DFT results

copper indium telluride (CuInTe2) (I-42d), on the r2SCAN+rVV10 structure by HSE06 => calculated band gap 1.0 eV [lab value: band gap = 0.97 eV (chalcopyrite, single crystal, 1.1e+17 carriers per cm³, 300 K, n-type, annealed in In, optical absorption)]
X2-Y2SiO5 (C2/c) by PBE0 => calculated band gap 7.2 eV [lab value: optical gap = 6.69 eV (8 K)]
tetragonal thallium indium diselenide (I4/mcm), on the r2SCAN+rVV10 structure by LAK => calculated band gap 1.3 eV [lab value: band gap = 1.2 eV (indirect)]
In3AgK2Se6 (C2/c), on the r2SCAN+rVV10 structure by an optimally tuned hybrid with spin-orbit coupling => calculated band gap 2.7 eV
α-Na2B4O7 (P-1) by HSE06 => calculated band gap 6.3 eV
rhombohedral indium monoselenide by GGA-PBE => calculated band gap 0.8 eV [lab value: band gap = 1.26 eV (γ, single crystal, 300 K, direct)]
TbRbSe2 (R-3m) by B3LYP (remark: 4f levels left out) => calculated band gap 3.2 eV
Cs2Hg3S4 (Ibam), on the r2SCAN+rVV10 structure by DD-RSH-CAM with spin-orbit coupling => calculated band gap 3.5 eV [lab value: band gap = 2.8 eV]
chromium(II) orthosilicate (Cr2SiO4) (Fddd) by B3LYP => calculated band gap 4.2 eV
sillenite bismuth silicon oxide, on the r2SCAN structure by DD-r2SCANH with spin-orbit coupling => calculated band gap 3.7 eV [lab value: band gap = 3.25 eV (298 K)]
iron aluminate (FeAl2O4) (Fd-3m) by HSE06+D3 (remark: D3 may have made this false) => calculated band gap 3.5 eV
orthoferrosilite (ferrous metasilicate) by r2SCAN+U => calculated band gap 2.7 eV
wurtz-stannite GaCd2AgS4, on the r2SCAN structure by DD-RSH-CAM with spin-orbit coupling => calculated band gap 2.8 eV [lab value: optical gap = 2.15 eV (orthorhombic, 300 K)]
KV2O4(IO3)3 (Ima2), on the r2SCAN structure by r2SCAN with spin-orbit coupling => calculated band gap 1.9 eV
famatinite-type Cu3SbSe4 by B3LYP => calculated band gap 0.4 eV [lab value: band gap = 0.31 eV]
beta-silver molybdate, on the r2SCAN structure by DD-r2SCANH with spin-orbit coupling => calculated band gap 4.2 eV [lab value: optical gap = 3.38 eV (the highest of five samples, the lowest being 3.30 eV, at an unstated temperature, by diffuse reflectance, on a powder)]
cesium metavanadate (CsVO3) (Pbcm), on the r2SCAN structure by an optimally tuned hybrid with spin-orbit coupling => calculated band gap 5.7 eV [lab value: optical gap = 3.4 eV (approximate absorption edge)]
orthorhombic perovskite samarium scandate by PBE0 (remark: 4f levels left out) => calculated band gap 7.0 eV [lab value: SmScO3 (Pnma): band gap = 5.55 eV (film, ellipsometry)]
K2SO4 (Pnma) by HSE06+D3 => calculated band gap 7.6 eV
potassium nonahydridorhenate (K2ReH9) (P-62m) by HSE06, corrected for spin-orbit coupling => calculated band gap 6.3 eV
calcium tantalum oxynitride (CaTaO2N) (Pmc21) by revPBE => calculated band gap 1.9 eV [lab value: CaTaO2N (perovskite, Pnma): optical gap = 2.4 eV (powder, 298 K, diffuse reflectance onset)]
calcium titanium silicate (CaTiSiO5) (C2/c) by HSE06 => calculated band gap 4.7 eV
n = 2 Ruddlesden–Popper Ti2Sr3O7, on the r2SCAN structure by TASK => calculated band gap 2.7 eV [lab value: band gap = 3.44 eV (powder, 295 K, diffuse reflectance)]
InNbO4 (P2/c) by revPBE+D3 => calculated band gap 3.3 eV
osmium sesquisilicide (Os2Si3) (Pbcn) by PBE0 => calculated band gap 2.1 eV [lab value: band gap = 2.3 eV (orthorhombic)]
SnZnLi2Se4 (Pc), on the r2SCAN structure by G0W0@r2SCAN => calculated band gap 3.1 eV [lab value: band gap = 2.0 eV (monoclinic)]
monoclinic thallium gallium diselenide by HSE06 => calculated band gap 2.2 eV [lab value: band gap = 1.93 eV]
NaCl-type rubidium iodide, on the r2SCAN+rVV10 structure by HSE06 => calculated band gap 4.9 eV [lab value: band gap = 6.1 eV (rocksalt)]
stibnite antimony trisulfide, on the r2SCAN+rVV10 structure by QSGW with the vertex => calculated band gap 2.0 eV [lab value: band gap = 1.7 eV (antimonite)]
alpha-lithium iridate by HSE06+D3 => calculated band gap 1.2 eV [lab value: band gap = 0.34 eV (optical conductivity onset)]
Cs2Sb (Pnma), on the r2SCAN+rVV10 structure by HSE06 (remark: it relaxed far from the starting structure) => calculated band gap 0.9 eV
sursassite Mn2Al3Si3O14H3 by HSE06 => calculated band gap 5.2 eV